Calculated properties

Compound  Symmetry  System  experimental value  Theory  Remark  Result
Mo  Im-3m  (001) surface, 6.3 Å film  work function 4.53 eV (bcc, single crystal, (001) face)  PBEsol  -  work function 3.96 eV
In2SeS  #160  selenium-site tellurium (TeSe), 1/7 substitution  -  HSE06@PBE  -  calculated width of the largest electronic gap close to EF 1.070 eV; calculated occupied-unoccupied gap 1.070 eV
InGaAlP3  Imm2  neutral In vacancy, 30-atom cell, from the pure elements  -  PBE  doubtful: it includes the strain energy of another functional's geometry  E_f 3.47 eV
rutile IrO2  -  (100) facet, t_film = 4.5 Å  -  vdW-DF-cx  -  work function 6.07 eV
MoSSe  #186  -  MoSSe (P3m1): optical gap 1.68 eV (film, 1 layer, photoluminescence)  LDA (VWN)  -  calculated VBM–CBM gap 0.61 eV
Cr3B4  #71  -  -  PBEsol  -  D(E) averaged from about 0.2 eV below to about 0.2 eV above EF 0.649 states/eV per atom
wolframite-type ZnWO4  -  (010) facet, t_film = 17.5 Å  -  PBE  -  ionization potential (IP) 7.19 eV
YSc3AlN5  #160  nitrogen-site oxygen (ON) (site 1 of 5), 1/15 substitution  -  PBE  -  lattice parameter a 3.191 Å; unit cell dimension c 39.00 Å; mean dopant-site bond length (CN = 6) 2.339 Å; ΔV_atom/V_atom -0.468 %
LaSc3Ge4Si4  #21  -  -  PET-OMAD-S (machine-learned potential)  -  enthalpy of formation -0.46 eV per atom
PdAu3  I4/mmm  (100) surface, 8.1 Å film  -  LDA (VWN)  doubtful: it includes the strain energy of another functional's geometry  surface energy per unit area 1.61 J/m2
Pb6S3Se2Te  #12  (100) facet, t_film = 12.8 Å  -  PBE  -  ionization potential (IP) 4.42 eV
MoSeTe  #186  2D form, 1 layer thick  -  PBE  doubtful  EA 4.19 eV
Ga8Se5S3  #8  -  -  PBE+D3(BJ)  -  lattice parameter a 32.04 Å; lattice constant b 3.717 Å; unit cell dimension c 6.429 Å
Bi4P4TeS5  #10  -  -  r²SCAN  doubtful: it includes the strain energy of another functional's geometry  enthalpy of formation 0.17 eV per atom
In2AlAs3  #156  (11-20) facet, t_film = 6.3 Å  -  PBEsol  -  surface energy per unit area 0.63 J/m2
face-centered cubic Mg  -  (001) facet, t_film = 6.8 Å  Mg (P63/mmc): mean surface energy 0.79 J/m²  MEAM (force field)  -  surface energy per unit area 0.80 J/m2